{"formula": "tetragonal Eu3Dy2Si3", "sg": "I422, tetragonal", "xc": "r²SCAN", "V/N [A^3/atom]": 26.4}
{"formula": "LiMgSc5V2N8", "sg": "P3m1", "xc": "r²SCAN", "V/N [A^3/atom]": 10.5}
{"formula": "rhombohedral BeB2N2", "sg": "R-3m, rhombohedral", "xc": "r²SCAN", "V/N [A^3/atom]": 6.1}
{"formula": "monoclinic Ta4CuC", "sg": "Pm, monoclinic", "xc": "r²SCAN", "V/N [A^3/atom]": 14.9}
{"formula": "orthorhombic FeNi2", "sg": "Cmmm, orthorhombic", "xc": "r²SCAN", "V/N [A^3/atom]": 11.0}
{"formula": "Tl2NiGeO5", "sg": "P2/m", "xc": "r2SCAN+U", "V/N [A^3/atom]": 13.6}
{"formula": "MnHfN2", "sg": "P3m1", "xc": "r2SCAN+U", "V/N [A^3/atom]": 12.5}
{"formula": "monoclinic Cu3GaO6", "sg": "C2/m, monoclinic", "xc": "r²SCAN", "V/N [A^3/atom]": 10.2}
{"formula": "orthorhombic Ca2VO4", "sg": "Pbca, orthorhombic", "xc": "HSE", "V/N [A^3/atom]": 12.1}
{"formula": "tetragonal TaW2Ge", "sg": "P4/nmm, tetragonal", "xc": "r²SCAN", "V/N [A^3/atom]": 16.2}
{"formula": "trigonal TiSbTe4", "sg": "P3, trigonal", "xc": "r2SCAN+rVV10", "V/N [A^3/atom]": 30.8}
{"formula": "CuAuCrO5", "sg": "R-3", "xc": "r2SCAN+U", "V/N [A^3/atom]": 16.9}
{"formula": "Al3C2", "sg": "P-3m1", "xc": "r²SCAN", "V/N [A^3/atom]": 11.9}
{"formula": "rhombohedral Sn5Ge4", "sg": "R-3m, rhombohedral", "xc": "r²SCAN", "V/N [A^3/atom]": 28.8}
{"formula": "FeAlVO5", "sg": "C2/c", "xc": "r2SCAN+U", "V/N [A^3/atom]": 11.6}
{"formula": "hexagonal Au4MoTe4", "sg": "P6_3/mmc, hexagonal", "xc": "r2SCAN+rVV10", "V/N [A^3/atom]": 24.1}
{"formula": "Zn3PtO5", "sg": "Pmn21", "xc": "r²SCAN", "V/N [A^3/atom]": 11.5}
{"formula": "monoclinic BiGeRuO7", "sg": "Cc, monoclinic", "xc": "r2SCAN+rVV10", "V/N [A^3/atom]": 10.9}
{"formula": "triclinic Bi4O5S", "sg": "P-1, triclinic", "xc": "r2SCAN+rVV10", "V/N [A^3/atom]": 17.4}
{"formula": "monoclinic CuIn2GeO6", "sg": "P2_1/c, monoclinic", "xc": "r²SCAN", "V/N [A^3/atom]": 10.9}
{"formula": "monoclinic Li3CoRh2O6", "sg": "C2/m, monoclinic", "xc": "r2SCAN+U", "V/N [A^3/atom]": 8.9}
{"formula": "MnNb15O11", "sg": "P4/mmm", "xc": "r²SCAN", "V/N [A^3/atom]": 13.6}
{"formula": "orthorhombic Lu2MnO4", "sg": "Cccm, orthorhombic", "xc": "r2SCAN+U", "V/N [A^3/atom]": 13.8}
{"formula": "rhombohedral NaMn2ScO4", "sg": "R-3m, rhombohedral", "xc": "r2SCAN+U", "V/N [A^3/atom]": 12.4}
{"formula": "SrTiSi4N7", "sg": "P63mc", "xc": "r²SCAN", "V/N [A^3/atom]": 10.8}
{"formula": "hexagonal Sc3BSe6", "sg": "P6_3/m, hexagonal", "xc": "r2SCAN+rVV10", "V/N [A^3/atom]": 25.0}
{"formula": "trigonal SrSc2TiS6", "sg": "P-3m1, trigonal", "xc": "r²SCAN", "V/N [A^3/atom]": 22.9}
{"formula": "orthorhombic MnFeSi5", "sg": "Cmmm, orthorhombic", "xc": "r²SCAN", "V/N [A^3/atom]": 13.1}
{"formula": "MnAlOsO6", "sg": "P-421m", "xc": "r²SCAN", "V/N [A^3/atom]": 9.7}
{"formula": "trigonal BaSn2", "sg": "P-3m1, trigonal", "xc": "r²SCAN", "V/N [A^3/atom]": 35.9, "experimental value": "volume 34.65 Å³/atom (293 K, diffraction)"}
{"formula": "triclinic AgTaSb2Te6", "sg": "P-1, triclinic", "xc": "r2SCAN+rVV10", "V/N [A^3/atom]": 29.9}
{"formula": "trigonal NbWMn6", "sg": "P3m1, trigonal", "xc": "r²SCAN", "V/N [A^3/atom]": 14.0}